Calculations on UPt2 (Cmcm) with PBEsol yield a volume of 18.6 Å³ per atom. Experiment gives UPt2 (Cmcm) a volume of 18.61 Å³/atom (diffraction).

Calculations on Zr2GaB (R-3m) (-0.5% biaxial strain in the (11-20) plane) with HSE06 yield a volume of 17.6 Å³ per atom.

Calculations on Hg8SeTe7 (Pmm2) (+2.4% biaxial strain in the (001) plane) with r2SCAN yield a volume of 35.2 Å³ per atom.

Calculations on BaCa3Ge4O12 (Pm) (-3.6% biaxial strain in the (100) plane) with PBEsol yield a volume of 10.3 Å³ per atom.

Calculations on K2IrBr6 (Fm-3m) with PBEsol yield a volume of 29.1 Å³ per atom.

Calculations on AlCu6Ti5 (Immm, No. 71) (+0.8% biaxial strain in the (010) plane) with CHGNet 0.3.0 (machine-learned potential) yield a volume of 14.3 Å³ per atom.

Calculations on AuPdSn (F-43m, No. 216) with SCAN yield a volume of 20.4 Å³ per atom.

With rVV10, we obtain for NO2 (nitrogen dioxide) (P-1, No. 2) (at 4.5 GPa) a volume of 10.7 Å³ per atom. In the lab, NO2 (P21/c) at ambient pressure shows a volume of 13.54 Å³/atom (228 K, diffraction).